Compound & Space group & System & measured & Theory & Remark & Highest optical phonon frequency at Γ [cm-1] \\
\hline
Ti₂LaNaO₆ & Imm2, no. 44 & - & - & MACE-MPA-0 (machine-learned potential) & without LO-TO splitting & 802 \\
AuCu3-type Sn₃Th & Pm3̄m, no. 221 & - & - & DFT (PBEsol) & without LO-TO splitting & 141 \\
ZrVC2 & P4/mmm & - & - & PET-OMAD-S (machine-learned potential) & without LO-TO splitting & 721 \\
YDy & Pm3̄m, no. 221 & - & - & PET-OMat-S (machine-learned potential) & not the ground state; without LO-TO splitting & 116 \\
WTa₃Si₈ & Immm, no. 71 & - & - & MACE-MPA-0 (machine-learned potential) & without LO-TO splitting & 368 \\
Pd₂CaP₂ & I4/mmm, no. 139 & - & - & PET-OMat-S (machine-learned potential) & without LO-TO splitting & 425 \\
NiCo₃RuSi₁₀ & Imm2, no. 44 & - & - & SevenNet-l3i5 (machine-learned potential) & doubtful: it relaxed to a cell whose proportions differ from the given one's by over 8%; without LO-TO splitting & 390 \\
rock-salt HfC & Fm-3m & - & - & SCAN & without LO-TO splitting & 421 \\
YSiGeTaO8 & I-4m2 & - & - & SevenNet-0 (machine-learned potential) & without LO-TO splitting & 872 \\
half-Heusler CuMgSb & F4̄3m, no. 216 & +1.5% biaxial strain in the (001) plane & - & PET-MAD-S 1.6 (machine-learned potential) & without LO-TO splitting & 217 \\
Hg₂CdTe₃ & C2, no. 5 & +3% uniaxial strain along [100], other dimensions held & - & DFT (PBE) & without LO-TO splitting & 173 \\
AlGa₆Sb₇ & Imm2, no. 44 & - & - & MACE-MPA-0 (machine-learned potential) & without LO-TO splitting & 284 \\
Y2ScAlO6 & P-6m2 & at 1.5 GPa & - & DFT (PBEsol) & without LO-TO splitting & 834 \\
InScO3 & C2/m & at 2.5 GPa & - & DFT (PBEsol) & without LO-TO splitting & 664 \\
wurtzite InP & P6₃mc, no. 186 & - & InP (zincblende, F-43m): highest zone-centre phonon 308.2 cm⁻¹ (4.2 K, quoted from earlier work) & GFN1-xTB (tight binding) & without LO-TO splitting & 336 \\
HfSSe & P3̄m1, no. 164 & - & - & r2SCAN+rVV10 & without LO-TO splitting & 322 \\
TiV2NbO8 & Cmmm & - & - & MACE-MPA-0 (machine-learned potential) & without LO-TO splitting & 674 \\
wurtzite CdS & P6₃mc, no. 186 & - & CdS (F-43m): highest zone-centre phonon 246 cm⁻¹ (film, 4.1 nm, 100 K, in situ resonant Raman) & DFT (PBE) & without LO-TO splitting & 281 \\
NaCl-type SnP & - & - & - & r2SCAN meta-GGA & without LO-TO splitting & 115 \\
YCr2B6 & Immm & - & - & SevenNet-l3i5 (machine-learned potential) & without LO-TO splitting & 975 \\
WVS4 & Cmmm & - & - & DFT (PBE) & without LO-TO splitting & 439 \\
4H-ZnS & - & - & ZnS (F-43m): highest zone-centre phonon 276.9 cm⁻¹ (inelastic neutron scattering at room temperature) & DFT (PBE) & without LO-TO splitting & 322 \\
GaBaGeH & P3m1, no. 156 & +4.5% biaxial strain in the (11-20) plane & - & DFT (PBE) & without LO-TO splitting & 1037 \\
AgBP2S6 & - & sheet, -0.75% biaxial strain in its plane & - & DFT (PBE) & without LO-TO splitting & 671 \\
Ca₂SrF₆ & I4/mmm, no. 139 & +2% biaxial strain in the (001) plane & - & DFT (PBE) & without LO-TO splitting & 378 \\
Ni₂OSe & R3̄m, no. 166 & - & - & revPBE & without LO-TO splitting & 259 \\
HgCdSSe & P3m1, no. 156 & +2% biaxial strain in the (0001) plane & - & Stillinger-Weber (force field) & without LO-TO splitting & 349 \\
V2F & Fmmm & on the lattice of Ta2F & - & PET-MAD-S 1.6 (machine-learned potential) & without LO-TO splitting & 180 \\
CuAu-ordered Ga2AsSb & P-4m2 & - & - & MACE-MPA-0 (machine-learned potential) & without LO-TO splitting & 226 \\
ZrFe₂BaO₆ & P4/mmm, no. 123 & - & - & rigid-ion Morse (force field) & without LO-TO splitting & 881 \\
ordered Ga₀.₇₅Al₀.₂₅As & Amm2, no. 38 & at 2 GPa & - & DFT (PBE) & without LO-TO splitting & 363 \\
rock-salt LaAs & Fm-3m & - & - & DFT-LDA & without LO-TO splitting & 134 \\